Simulation summary

[r2SCAN] Mg3VO4 in P2/c: shear modulus = 127 GPa, Young's modulus = 305 GPa
[r2SCAN] Zn2Ti3O8 in P6_3mc: shear modulus = 56 GPa, Young's modulus = 151 GPa
[r2SCAN] HoIr3B in Pm-3m: shear modulus = 118 GPa, Young's modulus = 304 GPa
[r2SCAN] Na2CoAlO4 in Imma: shear modulus = 127 GPa, Young's modulus = 304 GPa
[r2SCAN] MoFe3Al6Si2 in C222: shear modulus = 98.8 GPa, Young's modulus = 240 GPa
[r2SCAN] hexagonal chromium disilicide: shear modulus = 176.4 GPa, Young's modulus = 416 GPa; vs experiment: shear modulus 153.3 GPa (single crystal), Young's modulus 347 GPa
[r2SCAN] BeB4O6(OH)2 in P2_1: shear modulus = 126 GPa, Young's modulus = 286 GPa
[r2SCAN] LiNbMnAl in F-43m: shear modulus = 58 GPa, Young's modulus = 144 GPa
[r2SCAN] ordered W0.875Mo0.125 in Im-3m: shear modulus = 154 GPa, Young's modulus = 397 GPa
[PBEsol] MgCo4NiSi2 in P4/mmm: shear modulus = 85 GPa, Young's modulus = 224 GPa
[r2SCAN] GdPaO4 in R-3m: shear modulus = 91 GPa, Young's modulus = 237 GPa
[r2SCAN+U] RhMo3O12 in P1: shear modulus = 41 GPa, Young's modulus = 88 GPa
[r2SCAN+U] CuMnO2 in Pnma: shear modulus = 45 GPa, Young's modulus = 121 GPa
[r2SCAN+rVV10] Cd3In4Se9 in C2: shear modulus = 16 GPa, Young's modulus = 41 GPa
[r2SCAN] InGe2As in I-42d: shear modulus = 34 GPa, Young's modulus = 85 GPa
[r2SCAN] Co2Pd5TlAs2 in I4/mmm: shear modulus = 50 GPa, Young's modulus = 133 GPa